DFT results

Task: estimate the DFT (PBE) result for MgSiO3 (R3c) (-2.4% biaxial strain in the (0001) plane).
Answer: perpendicular strain ε_⊥ along the (0001) normal 1.377 %

Task: estimate the PBEsol+U result for orthorhombic perovskite LaCrO₃ (moments aligned ferromagnetically).
Answer: largest local magnetic moment (spin contribution) 2.937 μB
Experiment gives LaCrO3 (Pnma) an ordered moment of 2.8 μB (powder, for Cr, neutron diffraction).

Q: What does DFT (PBEsol) give for InGa₅N₄As₂ (No. 8) (uniaxial [010] strain of -1.5%)?
A: The longest Ga bond length in the first coordination shell is 2.056 Å and the mean transverse strain ε_trans is 0.437 %.

Q: What does DFT (PBE) give for PdPtS₂ (No. 47) (ordering with Pmmm symmetry, 67% of pairs unlike)?
A: The energy per atom referenced to the Pmm2 atomic arrangement is -0.159 meV per atom.

Task: estimate the SCAN result for AgIn (No. 156) (uniaxial [0001] strain of +0.8%).
Answer: avg. Fermi velocity v_F 9.804 10⁵ m/s, strain energy 0.325 meV per atom and uniaxial normal stress (compression negative) 0.461 GPa

Q: What does r2SCAN meta-GGA give for La₂TiFeO₆ (No. 225)?
A: The volume per atom is 12.1 Å^3/atom.

Q: What does r2SCAN meta-GGA give for CsRbPdIBr5 (Imm2)?
A: The ΔE_f is -1.25 eV/atom.

Task: estimate the MACE-MPA-0 (machine-learned potential) result for InGaAl₂O₆ (No. 8).
Answer: volume per atom 11.3 Å^3/atom

Q: What does r2SCAN meta-GGA give for Ni₂In₃ (No. 164) (pressurized to 3 GPa)?
A: The DOS within ~0.2 eV of E_F is 0.295 states/eV per atom.

Q: What does DFT-LDA give for PtAg₂Ir₃ (No. 99)?
A: The volume per atom is 14.7 Å^3/atom.

Task: estimate the DFT-LDA result for delta-HfH₂.
Answer: DOS within ~0.2 eV of E_F 0.419 states/eV per atom and avg. Fermi velocity v_F 2.799 10⁵ m/s

Q: What does DFT (PBEsol) give for ordered InTe₀.₅S₀.₅ (No. 69) (pressurized to 4 GPa)?
A: The volume per atom is 24.6 Å^3/atom.